Calculations on MoSnTe₄ (Cmc2₁, #36) (in the unit cell of ZrSnTe₄) with HSE yield a theoretical energy band gap of 0.00 eV.
With MACE-MPA-0 (machine-learned potential), we obtain for LuSc₅Se₄O₄ (P1̄, #2) a wavenumber of the lowest-lying optical phonon at the Brillouin zone centre (negative if imaginary) of 34.73 1/cm.
Calculations on Pb₅MgSe₆ (C2/m, #12) with r²SCAN yield an average volume per atom of 28.1 Å^3/atom.
With r²SCAN, we obtain for AuAsSe (P21/m) a formation enthalpy of 0.03 eV per atom.
Calculations on Ni₂AlIn (Pmma, #51) (shear strain of +3.6% between the [010] and [100] directions) with r²SCAN yield an average nearest-neighbor distance ⟨dNN⟩ of 2.461 angstrom, a d_min(Al–first shell) of 2.397 angstrom and a distance from Al to its farthest first-shell neighbor of 2.944 angstrom.
With PET-MAD-S 1.6 (machine-learned potential), we obtain for barium chromate (BaCrO₄) (I4₁/a, #88) (uniaxial strain ∥ [100]: -1.5%) a total energy per atom referenced to zero strain of 0.401 meV atom⁻¹ and a uniaxial stress (+ tensile, − compressive) of -0.505 GPa.
Experimentally, ZnS (16-layer polytype, P63mc) at ambient pressure has a = 3.82, c = 50.08 Å (diffraction). Experimentally, ZnS (phase not stated) at ambient pressure has a density of 4.1 g/cm³ (Ag-activated, small amount). With r²SCAN, we obtain for zinc(II) sulfide (ZnS) (P6₃mc, #186) (under an applied pressure of 2.5 GPa) a length of lattice vector a of 3.771 angstrom, a cell parameter along the c axis of 49.29 angstrom, a ρ_calc of 4.265 g/cm^3, an average nearest-neighbor distance ⟨dNN⟩ of 2.309 angstrom, a d_min(Zn–first shell) of 2.308 angstrom and a distance from Zn to its farthest first-shell neighbor of 2.314 angstrom.
With MACE-MPA-0 (machine-learned potential), we obtain for niobium dioxide (NbO₂) (Pbca, #61) an energy per atom referenced to the I41/a structure of 55.52 meV atom⁻¹.
With PBEsol+D3(BJ), we obtain for 2H-silver aluminum oxide (shear strain of +6.75% between the [0001] and [112̄0] directions) a theoretical Eg (direct) of 2.561 eV.
With HSE, we obtain for Pt₅Cu (P6̄m2, #187) (remark: doubtful: it includes the strain energy of another functional's geometry) a formation enthalpy of -0.04 eV per atom.
With MACE-MPA-0 (machine-learned potential), we obtain for VNb5Sn2 (P-4m2) a single-crystal elastic constant C44 of 61.52 GPa, a Poisson's ratio (Voigt–Reuss–Hill average) of 0.298, a polycrystalline longitudinal sound velocity of 5.107 km/s, a transverse elastic wave velocity in the polycrystal of 2.738 km/s and a Debye temperature from elastic constants of 343.6 K.
With GGA-PBEsol, we obtain for CaCrCoC₂ (I4̄m2, #119) (parallel magnetic moments) (remark: doubtful) a maximum atom-resolved spin moment of 0.225 Bohr magnetons.
Calculations on CrAlF₆ (R3̄, #148) with GGA-PBEsol yield a compression modulus of 39 GPa.
Calculations on LaAlTa2O8 (I-4) with SevenNet-l3i5 (machine-learned potential) yield an average volume per atom of 11.9 Å^3/atom.
Calculations on Ba2TiSnO6 (Fm-3m) (-2.25% biaxial strain in the (001) plane) with B3LYP yield a theoretical energy band gap of 5.10 eV.
In experiments on CaO (Fm-3m), the volume is 13.97 Å³/atom (293 K, diffraction). Calculations on calcia (CaO) with rev-vdW-DF2 yield an average volume per atom of 13.8 Å^3/atom.